Simulation summary

Within PBE+D3(BJ), S [P3121] (remark: doubtful) is found to have a cell volume per atom of 23.3 Å^3/atom. In the lab, S (Fddd) shows a volume of 26.15 Å³/atom (293 K, diffraction).

Within LAK, In4NAs2Sb [No. 25] is found to have a density of states within about 0.4 eV of the Fermi energy of 0.102 states/eV per atom.

V(Li)⁰ in NaLiTa2O6 [No. 146] (40-atom supercell, referenced to the pure elements) was studied in DFT-PBE, where its ΔEf equals 4.66 eV.

Within revTPSS, the (100) surface of Mg2SnO4 [Pbam] (7.8 Å film) is found to have an electron affinity (EA) of 4.57 eV.

the MgCd2Zn2Te5 (010) surface [No. 44] (4.5 Å thick layer) was studied in DFT-PBEsol, where its electron affinity (EA) equals 3.36 eV.

Within DFT-PBEsol, rock-salt PbSe is found to have a lattice constant a of 6.097 angstrom, a D_calc of 8.385 g/cm^3, an average nearest-neighbor distance of 3.049 angstrom and a mean interatomic distance between lead and its 6 nearest neighbouring atoms of 3.049 angstrom. Experimentally, PbSe (Fm-3m) has a = 6.123 Å (rocksalt) and a density of 8.1 g/cm³ (clausthalite, 288 K).

Within r²SCAN+rVV10, a free-standing 2D crystal of 1T-PtSSe (3 layers thick) (remark: doubtful) is found to have an E_vac − EF of 4.48 eV.

Within MACE-MPA-0 (machine-learned potential), Zn4TeSe2O [P-42m] is found to have a cell volume per atom of 21.3 Å^3/atom.

Within DFT-PBE, the W4BO (100) surface [No. 119] (8.7 Å thick layer) is found to have an average nearest-neighbor distance of 2.121 angstrom, a z_max − z_min of the slab's atomic positions of 7.529 angstrom and a minimum atomic pair distance r_min of 2.001 angstrom.

the cubic ZrC (001) surface (9.3 Å thick layer) was studied in DFT-PBEsol, where its density of states within about 0.2 eV of the Fermi energy equals 0.157 states/eV per atom.

Within LAK, O substituting for C (next to 2 Hf, 2 Nb and 2 Ta) in HfTaNb2C4 [Cmmm] (25% O) is found to have a density of states within about 0.4 eV of the Fermi energy of 0.264 states/eV per atom.

Within DFT-PBE, the Sr2AgO4 (001) surface [No. 139] (6.2 Å thick layer) (remark: doubtful) is found to have a surface energy per unit area of 0.65 J m⁻².